First-principles data

PBEsol run on titanium dioxide (P6_422), -3% equibiaxial strain in (0001) finished: V/N = 19.2 Å^3/atom; vs observed: unstrained TiO2 (P42/mnm): volume = 10.41 Å³/atom (diffraction)
optB88-vdW run on Nb2CN (P3m1), +3.6% uniaxial strain parallel to [1-100] finished: average DOS within approximately ±0.2 eV of the Fermi level = 0.644 states/eV per atom, Fermi-surface average of v_F = 3.920 10⁵ m/s
PBE+SOC run on PtNiGe2 (Pmc2_1), -1.2% uniaxial strain parallel to [010] finished: average DOS within approximately ±0.2 eV of the Fermi level = 0.271 states/eV per atom
PW91 run on MnFe3 (P4/mmm) finished: average DOS within approximately ±0.2 eV of the Fermi level = 0.927 states/eV per atom, Fermi-surface average of v_F = 2.619 10⁵ m/s, spin polarization near the Fermi level = 42.27 %, maximum local spin moment = 2.366 Bohr magnetons
PBE run on NiAs-type nickel selenide finished: average DOS within approximately ±0.2 eV of the Fermi level = 0.657 states/eV per atom, Fermi-surface average of v_F = 4.049 10⁵ m/s
rev-vdW-DF2 run on BiRuO3 (P4mm), at 5 GPa finished: average DOS within approximately ±0.2 eV of the Fermi level = 0.520 states/eV per atom
PBE+D3(BJ) run on Mg2AsCl (R3m) (remark: doubtful) finished: elastic tensor component C44 = 11.16 GPa, Poisson's ratio (Voigt–Reuss–Hill average) = 0.391
PBE+D3(BJ) run on orthorhombic tungsten ditelluride, -1% uniaxial strain parallel to [010] finished: V/N = 24.7 Å^3/atom
revPBE+D3(BJ) run on Mg2Sb (Fm-3m), lattice parameters set to Mg2Pb values finished: average DOS within approximately ±0.2 eV of the Fermi level = 0.646 states/eV per atom, Fermi-surface average of v_F = 7.932 10⁵ m/s
PBE run on Pt3Cu (P-6m2) (remark: doubtful: it includes the strain energy of another functional's geometry) finished: formation energy from the elements = -0.02 eV atom⁻¹
PBEsol run on wurtzite aluminum arsenide, +3% equibiaxial strain in (0001) (remark: doubtful) finished: static relative permittivity = 12.1; vs observed: unstrained AlAs (zincblende, F-43m): static permittivity = 10.1 (298 K)
PBE+D3(BJ) run on ScTaSb2Cl2 (P2/m) finished: unit-cell edge length a = 6.499 Å, cell parameter along the b axis = 3.140 Å, unit-cell parameter c = 6.782 Å, theoretical density = 6.509 g cm⁻³, average distance from each atom to its closest neighbor = 2.635 Å, angle between the a and c axes of the conventional cell = 95.14 degrees